Calculated properties

- AuAg (R3̄m): PBEsol mean atomic volume 16.8 Å³ per atom
- Pb₂SiC (R3m), at a pressure of 1.5 GPa: HSE06 mean atomic volume 21.1 Å³ per atom
- AgAuGa₂Te₈ (P1̄): PBEsol mean atomic volume 25.9 Å³ per atom
- CaTeF₆ (C2/m): r2SCAN mean atomic volume 19.0 Å³ per atom
- Co₃Zn₂B₂ (Cmmm): MACE-MPA-0 (machine-learned potential) mean atomic volume 10.0 Å³ per atom
- ordered Ag₂Sn₀.₅Ge₀.₅S₃ (Cm), at a pressure of 8 GPa: SOGGA mean atomic volume 18.5 Å³ per atom
- NaYSn₂O₆ (P4/mmm): SevenNet-l3i5+D3(BJ) (machine-learned potential) mean atomic volume 13.0 Å³ per atom
- FeCo₁₀Ni (Pmm2), at a pressure of 10 GPa: HSE06 mean atomic volume 10.9 Å³ per atom
- Co₂Fe₃Sn₃ (Pmmm): PBEsol mean atomic volume 13.9 Å³ per atom
- CH₃Cl₃Sn (Pnma), at a pressure of 2 GPa: MACE-MPA-0+D3(BJ) (machine-learned potential) mean atomic volume 17.4 Å³ per atom [experiment: CH3Cl3Sn (Pnma) at ambient pressure: volume 20.38 Å³/atom (293 K, diffraction)]
- TaMn₂Ga (Fm3̄m): PBEsol mean atomic volume 12.9 Å³ per atom
- TeSeO₄ (Ima2): PET-OMAD-S (machine-learned potential) mean atomic volume 15.4 Å³ per atom [experiment: TeSeO4 (P1): volume 15.14 Å³/atom (diffraction)]